According to PBE, HfN3NbZr (P3m1) has a D(E) averaged from about 0.4 eV below to about 0.4 eV above E_F of 0.381 states/eV per atom. At the AM05 level, Heusler Co2MnSi (Fm-3m) shows a D(E) averaged from about 0.2 eV below to about 0.2 eV above E_F of 0.319 states/eV per atom, an average band velocity magnitude at E_F of 4.912 10⁵ m/s, an electron spin polarization in an energy window around E_F of 91.62 % and a max. atomic spin moment m_s of 2.974 μ_B. Measurements on it find an ordered moment of 3.57 μB (Heusler, for Mn). At the mBJ level, N2SiZn (R3m) shows a reciprocal of the direction-averaged inverse hole effective mass of 0.773 m0. At the HSE06@PBE level, AlGaN2 (Cm) shows a theoretical lowest direct bandgap of 4.245 eV. At the PBEsol level, V2Zr (Fd-3m) (on the lattice of ZrFe2) shows an average nearest-neighbor distance ⟨d_NN⟩ of 2.588 Å and an average V-site bond length (6 nearest neighbors) of 2.447 Å. At the r2SCAN level, an isolated sheet of CrGeTe3 (+2% biaxial strain in its plane) shows an electron affinity of 4.56 eV. At the WC level, bcc Ta shows a volume per atom of 17.8 Å^3/atom. Measurements on Ta (Im-3m) find a volume of 18.01 Å³/atom (diffraction). At the PBEsol level, an isolated sheet of As2GePb (remark: doubtful) shows a work function of 4.03 eV. According to PBEsol, VNbO4 (Cmmm) (+2.4% biaxial strain in the (001) plane) has a longest Nb bond length in the first coordination shell of 2.034 Å and a lattice strain Δd/d_0 of the (001) planes of -2.004 %. At the rev-vdW-DF2 level, Mo2SSe2Te (P3m1) (+1% biaxial strain in the (0001) plane) shows a reciprocal of the direction-averaged inverse hole effective mass of 0.957 m0, a strain energy per atom of 2.509 meV/atom and an average of the two in-plane principal stresses (tension taken as positive) of 2.024 GPa. According to PBEsol, NaO3Ta (Pnma) has an electron band mass of 1.37 m0. At the mBJ level, Ruddlesden-Popper O4SnSr2 (I4/mmm) (+1.6% biaxial strain in the (110) plane, other dimensions held) shows a theoretical energy band gap of 4.16 eV. As measured, unstrained O4SnSr2 (Cmce) has an optical gap of 4.6 eV (roughly, at an unstated temperature, by optical absorption). According to PBEsol, Al3B2GaN6 (P31m) has a reciprocal of the direction-averaged inverse hole effective mass of 0.705 m0. At the LDA level, Cu4NiPdSn2 (Pmm2) (-3% biaxial strain in the (001) plane) shows a D(E) averaged from about 0.2 eV below to about 0.2 eV above E_F of 0.376 states/eV per atom. At the vdW-DF-C09 level, NiCoAl (F-43m) shows a net spin moment of 0.35 μB/atom. According to PBE, cubic Y2O3 (Ia-3) (-1% biaxial strain in the (001) plane) (remark: doubtful: the k-points may have missed a band edge, or a crossing of bands) has a theoretical energy band gap of 4.18 eV. Measurements on unstrained Y2O3 (Ia-3) find a band gap of 5.6 eV (approximate value).